First-principles data

In experiments on GaP (P63mc), the band gap is 2.19 eV (nanostructure, film, 10 K, photoluminescence excitation). Calculations on wurtzite gallium phosphide with HLE16 yield a calculated maximum gap around the Fermi energy of 2.102 eV and a calculated gap between the highest occupied and lowest unoccupied levels of 2.102 eV.

Calculations on La2AgAuSi2 (C2/m, monoclinic) with DFT-PBEsol yield a ΔH_f of -0.73 eV/atom.

With DFT-PBEsol, we obtain for a copper atom occupying a germanium lattice site (Cu_Ge) (site 1 of 2) in Pt2Ge (P31m, trigonal) (substitution level 1/9) (remark: doubtful) a substitution energy of 1.44 eV.

Calculations on a neutral Ta vacancy in TiTaRu6 (P4/mmm) (32-atom cell, from the pure elements) with DFT-r2SCAN yield a formation energy E_f of 3.70 eV.

Calculations on a neutral H interstitial in Cd6S5Se (P2/m) (48-atom cell, from the pure elements) with DFT-PBEsol yield a formation energy E_f of 0.37 eV.

Calculations on V4SiSb2 (I4/mcm, tetragonal) with DFT-r2SCAN yield a near-Fermi-level density of states (DOS, window half-width ≈ 0.4 eV) of 0.782 states/eV per atom.

With rVV10, we obtain for a two-dimensional structure of AuCoF6 (P-1, triclinic) (3L) a calculated energy gap of 0.48 eV.

With DFT-PBEsol, we obtain for the (110) surface of ScV2 (I4/mmm) (9.0 Å film) a work function of 4.03 eV.